{"compound": "tetragonal ScGeSbTe4", "space_group": "I-4m2", "method": "GGA-PBEsol", "E_f [eV per atom]": -0.39}
{"compound": "trigonal NiCu5", "space_group": "P-3m1", "method": "EAM (force field)", "average volume per atom [Å^3/atom]": 11.7}
{"compound": "molybdenum (Mo)", "expt.": "C44 = 111 GPa (single crystal, 298 K), plasma energy = 5.78 eV (from infrared Drude fit, optical), Poisson's ratio = 0.3 (bcc, polycrystal, from sound speeds), longitudinal speed of sound = 6.25 km/s (polycrystal, 295 K), transverse speed of sound = 3350 m/s (bcc); Mo (Im-3m): product of resistivity and mean free path = 6.2 10⁻¹⁶ Ω m² (film, 295 K, by Fuchs' model, Fuchs-Sondheimer fit of resistivity against thickness)", "method": "GGA-PBE", "stiffness matrix element C44 [GPa]": 102.3, "isotropically averaged Drude plasma energy [eV]": 8.519, "ρ_0λ averaged over transport directions [10⁻¹⁶ Ω m²]": 6.098, "isotropic Poisson ratio (VRH)": 0.300, "polycrystalline longitudinal sound velocity [km/s]": 6.454, "transverse sound velocity v_t of the polycrystalline aggregate [km/s]": 3.452}
{"compound": "trigonal ordered In0.375Al0.625Sb", "space_group": "P3m1", "method": "PET-MAD-S 1.6 (machine-learned potential)", "lowest zone-center optical phonon frequency (negative if imaginary) [cm^-1]": 20.87}
{"compound": "orthorhombic potassium trisulfide (K2S3)", "space_group": "Cmc21", "method": "WC", "calculated electronic band gap [eV]": 1.15}
{"compound": "Li2RhScO4", "space_group": "P-3m1", "system": "at 2.5 GPa", "method": "HSE", "calculated lowest direct bandgap [eV]": 3.268}
{"compound": "silicon (Si)", "expt.": "shear modulus = 68.1 GPa (treated as isotropic solid), Young's modulus = 163 GPa, C11 = 165.6 GPa (298 K), C12 = 63.94 GPa (single crystal, 300 K), C44 = 79.5 GPa (diamond cubic, single crystal, 300 K, picosecond acoustics phonon imaging), Poisson's ratio = 0.28 (298 K)", "method": "GFN1-xTB (tight binding)", "G_Hill [GPa]": 47.10, "isotropic Young's modulus in the Voigt–Reuss–Hill (VRH) scheme [GPa]": 119.1, "stiffness matrix element C11 [GPa]": 129.4, "stiffness matrix element C12 [GPa]": 61.32, "stiffness matrix element C44 [GPa]": 58.53, "isotropic Poisson ratio (VRH)": 0.264}
{"compound": "LiPd2Tl", "space_group": "I4/mmm", "method": "GGA-PBEsol", "remark": "doubtful: it includes the strain energy of another functional's geometry", "E_f [eV per atom]": -0.39}
{"compound": "PbHgS2", "space_group": "R-3m", "method": "MACE-MPA-0 (machine-learned potential)", "lowest zone-center optical phonon frequency (negative if imaginary) [cm^-1]": 26.87}
{"compound": "trigonal Cd4Zn2SeS5", "space_group": "P3m1", "method": "MACE-MPA-0+D3(BJ) (machine-learned potential)", "G_Hill [GPa]": 14.63, "isotropic Young's modulus in the Voigt–Reuss–Hill (VRH) scheme [GPa]": 40.51, "stiffness matrix element C11 [GPa]": 82.34, "stiffness matrix element C12 [GPa]": 43.79, "stiffness matrix element C13 [GPa]": 42.08, "stiffness matrix element C33 [GPa]": 106.8}
{"compound": "monoclinic W2NbCN2", "space_group": "Pm", "method": "MACE-MPA-0 (machine-learned potential)", "lowest zone-center optical phonon frequency (negative if imaginary) [cm^-1]": 69.03}
{"compound": "TlSe-type KInS2", "space_group": "I4/mcm", "method": "GGA-PBEsol", "lowest zone-center optical phonon frequency (negative if imaginary) [cm^-1]": 74.81, "one-third of the trace of the high-frequency dielectric tensor": 5.149, "zero-frequency electronic refractive index (directional average)": 2.269, "linear birefringence (e-ray index minus o-ray index)": 0.323}
{"compound": "rhombohedral TaAsCl", "space_group": "R3m", "system": "at 1 GPa", "method": "GGA-PBEsol", "calculated electronic band gap [eV]": 0.00}
{"compound": "Sn2Ge2P2IBr", "system": "sheet", "method": "GGA-PBEsol", "harmonic mean of the directional hole effective masses [mₑ]": 0.501}
{"compound": "monoclinic ordered Ta1.5Nb0.5O5", "space_group": "Pm", "system": "+1.5% shear strain between [100] and [001]", "method": "GGA-PBE", "remark": "doubtful: the differences between the cells may be largely numerical noise or rounding", "harmonic mean of the directional hole effective masses [mₑ]": 2.136}
{"compound": "monoclinic Cd6SSe2Te3", "space_group": "C2/m", "method": "GGA-PBEsol", "average volume per atom [Å^3/atom]": 24.3}
{"compound": "Hf2Si3C5", "space_group": "P3m1", "system": "+2% biaxial strain in the (11-20) plane", "method": "GGA-PBEsol", "remark": "doubtful", "one-third of the trace of the high-frequency dielectric tensor": 11.08, "zero-frequency electronic refractive index (directional average)": 3.329}
{"compound": "monoclinic IrPtNi2Si4", "space_group": "Pm", "method": "DFT-LDA", "near-Fermi-level density of states (DOS, window half-width ≈ 0.2 eV) [states/eV per atom]": 0.280}
{"compound": "Sr2HfRuO6", "space_group": "I4/m", "method": "GGA-PBEsol", "E_f [eV per atom]": -2.68}
{"compound": "Cs4Au6S5", "space_group": "P31m", "system": "+4.5% biaxial strain in the (0001) plane", "method": "PBEsol+D3(BJ)", "remark": "doubtful: it relaxed to a cell whose proportions differ from the given one's by over 8%", "conduction-band effective mass [mₑ]": 0.83}
{"compound": "orthorhombic CaFeOS", "space_group": "Cmc21", "system": "at 8 GPa", "method": "GGA-PBE", "unit cell dimension a [Å]": 3.657, "lattice parameter b [Å]": 6.354, "c [Å]": 10.56, "volumetric mass density [g/cm^3]": 3.898, "average nearest-neighbor distance [Å]": 2.033, "minimum first-shell coordination distance d_min of S [Å]": 2.205}
{"compound": "InGaAl8As10", "space_group": "Cm", "system": "+2% biaxial strain in the (100) plane, other dimensions held", "method": "PET-OMat-S (machine-learned potential)", "strain energy [meV atom⁻¹]": 9.138, "mean in-plane stress (negative in compression) [GPa]": 2.900}
{"compound": "tetragonal ordered BaHf0.5Zr0.5O3", "space_group": "P4/mmm", "method": "GGA-PBE", "calculated lowest direct bandgap [eV]": 3.503}
{"compound": "Mo2Se3Te", "space_group": "P3m1", "system": "-1.6% biaxial strain in the (0001) plane", "expt.": "Mo2Se3Te (alloy, P63/mmc): optical gap = 1.42 eV (1 layer, photoluminescence peak)", "method": "GW (G₀W₀@PBE)", "calculated lowest direct bandgap [eV]": 1.507}